Q: What does DFT-PBEsol give for orthorhombic PbSi7 (space group No. 38) (remark: without LO-TO splitting)?
A: The highest phonon wavenumber at q = 0 (without LO–TO splitting) is 485 cm-1.

Q: What does r²SCAN+D3(BJ) give for cubic phosphorus trioxide (space group No. 227)?
A: The calculated lowest direct band-gap energy E_dir is 4.615 eV.

Task: estimate the PET-MAD-S 1.6 (machine-learned potential) result for orthorhombic CoVSi (space group No. 38).
Answer: V/N 12 Å³/atom
In the lab, CoVSi (Pnma) shows a volume of 12.23 Å³/atom (293 K, diffraction).

Task: estimate the WC result for cubic AlTi3B (space group No. 221) (-2.4% [110] uniaxial strain).
Answer: D(E) averaged from about 0.2 eV below to about 0.2 eV above E_F 0.610 states/eV per atom